| formula | space group | system | theory | remark | highest zone-center phonon [cm⁻¹] | measured |
|---|---|---|---|---|---|---|
| vanadium tungsten molybdenum carbide (VW2Mo3C6) | P3m1 | - | MACE-MPA-0 (machine-learned potential) | without LO-TO splitting | 651 | - |
| SnGeO4 | P-421m | - | PBE | without LO-TO splitting | 752 | - |
| barium strontium titanium oxide (Ba2SrTi3O9) | Pmm2 | - | rigid-ion Morse (force field) | doubtful; without LO-TO splitting | 698 | - |
| HfMo2N3 | P-3m1 | - | PET-OMat-S (machine-learned potential) | without LO-TO splitting | 583 | - |
| cubic ZnS | - | - | r²SCAN | without LO-TO splitting | 272 | highest zone-centre phonon 277 cm⁻¹ (Raman scattering at room temperature) |
| Ba3SSe2 | P-6m2 | - | PBE | without LO-TO splitting | 231 | - |
| intermetallic RhPd2Ni | Pmm2 | - | PET-OMat-S (machine-learned potential) | without LO-TO splitting | 222 | - |
| ordered Sc0.5Al0.5N | P4/mmm | at 9 GPa | PBE | without LO-TO splitting | 653 | - |